Computed values

Compound  Space group  Case  measured  Method  Remark  Result
BaGa$_{2}$B$_{2}$O$_{7}$  Cmcm  -  -  an estimate of Ce³⁺'s light (PBEsol ΔSCF and a learned potential's force constants)  -  estimated ΔE$_{Stokes}$(Ce³⁺) 0.12 eV; estimated FWHM of each of the two Ce³⁺ emission bands at 300 K 143 meV
Ba$_{2}$V$_{3}$O$_{9}$  P2$_{1}$  -  volume 14.70 Å³/atom (diffraction)  r2SCAN+U+rVV10  -  volume 14.5 Å^3/atom
BaPbSi$_{2}$O$_{6}$  Cmcm  (100) face  -  r2SCAN meta-GGA  -  surface energy 0.90 J m⁻²
Lu12Sb3PO28  C2/m  -  -  a learned potential, harmonic, on a structure that the potential relaxed and DFT didn't  -  lowest Γ-point optical phonon frequency from a machine-learned potential (negative if imaginary) -73 1/cm; ML-potential frequency of the top Gamma-point phonon excluding the LO shift 856 1/cm; lowest phonon frequency at cell-doubling wavevectors from a machine-learning potential (negative if imaginary) -72 1/cm; MLIP minimum phonon frequency ω$_{min}$ (negative if imaginary, otherwise 0) -73 1/cm; maximum phonon frequency (machine-learning potential) 857 1/cm
RuRh$_{2}$  I4/mmm  (102) face  -  r2SCAN meta-GGA  -  work function 4.87 eV
Sm2PdO4  Cmce  neutral O vacancy  -  r2SCAN meta-GGA  4f moments left out  net moment change per monovacancy (ΔM$_{vac}$) 0.00 μB
SrZnAsF  P4/nmm  -  -  r2SCAN meta-GGA  no self-trapped carrier was found  hole self-trapping energy 0.00 eV
NaGdTiO4  Pbcm  -  -  r2SCAN+U  -  magnetic moment 0.00 Bohr magnetons per atom
Mg$_{4}$ZrN$_{4}$  P-1  (111) face  -  r2SCAN meta-GGA  -  surface energy 1.42 J m⁻²
SrPdGa3  Cmcm  -  -  r2SCAN+rVV10, for its lowest face  -  surface formation energy per unit area 1.11 J m⁻²; work function Φ 3.81 eV
LaFeSi  P4/nmm  -  -  r2SCAN meta-GGA  -  modulus of rigidity 31 GPa; elastic modulus 79 GPa
Bi3ScO6  R-3  Pd on Bi's site  -  r2SCAN, against HSE06's band edges  -  donor transition level below the conduction band minimum 2.64 eV; acceptor ionization energy 0.82 eV
SmBiS$_{3}$  P2$_{1}$/m  -  -  r2SCAN+rVV10  -  E$_{f}$ -1.43 eV per atom
chalcopyrite CdSnP2  I-42d  (110) surface  -  r2SCAN meta-GGA  -  surface energy 0.70 J m⁻²
pseudobrookite-type aluminium titanate  -  -  -  G0W0@r2SCAN, before the exciton  -  theoretical E$_{g}$ (G0W0, no excitonic correction) 5.73 eV
Mn$_{6}$ZnGeN$_{2}$  P4/mmm  -  -  r2SCAN meta-GGA  -  E$_{f}$ -0.38 eV per atom